First-principles data

Vashishta (force field) run on zinc-blende indium monophosphide, uniaxial strain ε = -1.5% along [110] finished: average volume per atom = 25.1 Å3/atom; vs lab value: unstrained InP (F-43m): volume 25.27 Å³/atom (diffraction)
rev-vdW-DF2 run on Al₃B₅As₈ (space group Pm, monoclinic), under 2 GPa pressure finished: unit cell dimension a = 8.402 Å, b-axis length = 3.464 Å, c-axis length = 9.074 Å, volumetric mass density = 4.622 g/cm^3, average nearest-neighbour interatomic distance = 2.070 Å, smallest first-neighbour distance of boron = 1.722 Å